## MgZnSiO4 [C2/m, #12], -3% uniaxial deformation along [010]
rigid-ion Morse (force field) results
E(ε) − E(0): 2.484 meV atom⁻¹
uniaxial stress (tension positive): -2.655 GPa

## SrCO3 [Pnma]
PBEsol+D3 results
harmonic mean of the directional hole effective masses: 2.463 mₑ

## SnGeSi4 [Cm, #8]
r2SCAN results
average volume per atom: 24.5 Å^3/atom

## ordered Ge0.9Si0.1 [I-4m2, #119], biaxial ε∥ = +2.4%, (001) plane
r2SCAN results
lattice constant a: 4.095 Å
lattice constant c: 27.66 Å
mass per unit volume: 4.882 g/cm^3
average nearest-neighbor distance: 2.467 Å
shortest Si–neighbor distance in the first coordination shell: 2.443 Å
longest Si–neighbour distance in the first coordination sphere: 2.443 Å

## Zn4S3Se [P3m1]
GLLB-SC results
theoretical smallest valence-to-conduction band gap at the same k-point: 2.893 eV

## SnGePb6 [P-42m], -0.75% biaxial strain in the (001) plane
r2SCAN results
average volume per atom: 38.3 Å^3/atom

## Co2GeSi [P4/mmm], at 8 GPa
PBE results
net magnetization: 0.21 μB per atom

## Al6TeSe3S2, 2D form
PBEsol results
remark: doubtful
E_vac − E_CBM: 3.98 eV

## ordered Hf0.5Ti0.5O2 [P-4m2, #115]
HSE06 results
theoretical smallest valence-to-conduction band gap at the same k-point: 3.934 eV

## ordered Cd0.5Zn0.5Ga2O4 [F-43m, #216], -1.2% uniaxial deformation along [110]
GFN1-xTB (tight binding) results
E(ε) − E(0): 0.498 meV atom⁻¹
uniaxial stress (tension positive): -1.124 GPa

## ordered Ge0.5Si0.5C [P3m1, #156]
PBE+D3(BJ) results
ΔEf: 0.10 eV atom⁻¹

## KLaCrO3 [C2, #5], biaxial ε∥ = +2.4%, (001) plane
PBEsol results
maximum local spin moment: 2.504 μB
E(ε) − E(0): 10.25 meV atom⁻¹
⟨σ∥⟩ (tension positive): 4.470 GPa

## NbMo3As4 [Pm], +1% biaxial strain in the (001) plane
PBEsol results
lattice constant a: 6.047 Å
unit-cell edge length b: 3.412 Å
lattice constant c: 6.368 Å
mass per unit volume: 8.601 g/cm^3
average nearest-neighbor distance: 2.534 Å
shortest As–neighbor distance in the first coordination shell: 2.505 Å

## ordered Na0.5Li2.5As [P3m1, #156]
GW (G₀W₀@PBE) results
theoretical smallest valence-to-conduction band gap at the same k-point: 2.048 eV

## ordered WS0.5Se1.5 [P3m1, #156]
optB88-vdW results
average volume per atom: 20.7 Å^3/atom

## ordered Ga0.8Al0.2N [I-4m2, #119], biaxial ε∥ = -0.75%, (100) plane
PBE results
electron effective mass m*: 0.19 mₑ

## Sr4Co2O7 [Cmce, #64]
r2SCAN results
net magnetization: 0.31 μB per atom

## ordered WVGe1.5Si2.5 [Pm, #6]
SevenNet-0 (machine-learned potential) results
remark: without LO-TO splitting
maximum zone-center phonon frequency (no LO-TO splitting): 317 1/cm

## CaGaGeH [P3m1, #156], biaxial ε∥ = +2%, (0001) plane
r2SCAN results
remark: without LO-TO splitting
maximum zone-center phonon frequency (no LO-TO splitting): 1258 1/cm

## SnYSbS4 [I-4m2, #119]
PET-MAD-S 1.6 (machine-learned potential) results
lowest ω_opt(Γ) (< 0 if imaginary): -193.2 1/cm

## Ir, under 5 GPa pressure
MS2 results
DOS near EF (about ±0.2 eV): 0.846 states/eV per atom
mean magnitude of the group velocity on the Fermi surface: 8.314 10⁵ m/s

## KHF2 [I4/mcm, #140], biaxial ε∥ = +1.2%, (110) plane
PBE results
average volume per atom: 14.5 Å^3/atom
observed: unstrained KHF2 (I4/mcm): volume = 13.68 Å³/atom (diffraction)

## TiO [P-6m2, #187]
SCAN results
remark: doubtful: it includes the strain energy of another functional's geometry
ΔE (vs. C2/m phase): 19.79 meV atom⁻¹

## Ba4GeBr4 [P-43m]
PBE0 results
theoretical smallest valence-to-conduction band gap at the same k-point: 1.184 eV

## IrBi3 [Im-3, #204]
r2SCAN results
theoretical VBM–CBM gap: 0.00 eV

## FePtNi4 [P3m1, #156], biaxial ε∥ = +1%, (0001) plane
PBEsol results
net magnetization: 0.90 μB per atom

## ordered NiSi0.25Ge0.75 [Pm, #6], biaxial ε∥ = -0.8%, (100) plane
LDA results
DOS near EF (about ±0.2 eV): 0.272 states/eV per atom
E(ε) − E(0): 1.201 meV atom⁻¹
⟨σ∥⟩ (tension positive): -1.881 GPa

## TaNbO5 [P21/m], +3.38% shear strain between [100] and [010]
PBE results
electron effective mass m*: 0.58 mₑ

## In2NP [P3m1, #156]
MACE-MPA-0 (machine-learned potential) results
ΔEf: 0.03 eV atom⁻¹

## ordered HTa0.5Nb0.5O3 [C2/c, #15]
MACE-MPA-0 (machine-learned potential) results
lowest ω_opt(Γ) (< 0 if imaginary): 33.37 1/cm

## ScMg2Se3F [P-6m2, #187], biaxial ε∥ = +1.5%, (0001) plane
CHGNet 0.3.0 (machine-learned potential) results
average volume per atom: 19.2 Å^3/atom

## Ge5C3 [P-43m, #215]
GFN1-xTB (tight binding) results
empirically estimated Vickers hardness: 10.20 GPa
aggregate compressional wave velocity VP: 6.239 km s⁻¹
speed of sound (shear waves, polycrystal): 3.534 km s⁻¹
Debye temperature from elastic constants: 471.1 K